Formula; Symmetry; System; Method; Remark; Average volume per atom [Å³/atom]; measured
Sb3Se2; R-3m; -; HSE06; -; 27.8; -
Ca₂SrBaSb₂O; I4mm; -; vdW-DF3-opt2; -; 28.6; -
CaNiN; P42/mmc; -; HSE06; -; 14.6; volume 14.98 Å³/atom (diffraction)
Al₃CoSc₃SiGe; P-6; -; PBEsol; -; 16.3; -
Pd₆VTiSc₄; C2/m; -; r2SCAN; doubtful; 17.1; -
Al₂AgZr; P4/mmm; -; PET-MAD-S 1.6 (machine-learned potential); -; 17.6; -
InTl₂KBr₄; P2/m; -; PBEsol; -; 35.0; -
hexagonal CdTe; -; -1% [0001] uniaxial strain; r2SCAN; -; 35.1; unstrained CdTe (F-43m): volume 34.01 Å³/atom (diffraction)
TaBiO₄; Cmc2₁; -; SevenNet-0+D3(BJ) (machine-learned potential); -; 13.8; TaBiO4 (Pnna): volume 13.72 Å³/atom (diffraction)
Ti2ZnGa; P4/mmm; -; HSEsol; -; 15.0; -
V₂SbS; R3m; -; r²SCAN+rVV10; -; 16.1; -
IrO₃; P6₃22; -; HSE06; -; 10.3; -
CdCu₂SiSeTe₃; Cm; -1% [100] uniaxial strain; PET-MAD-S 1.6 (machine-learned potential); -; 26.5; -
ZnCoBa₂N; P4/mmm; -; PBEsol; -; 22.7; -
1T-HfS2; P-3m1; -; LDA; -; 20.7; -
Bf-TiB; -; -; HSE06; -; 10.4; TiB (Pnma): volume 10.67 Å³/atom (diffraction)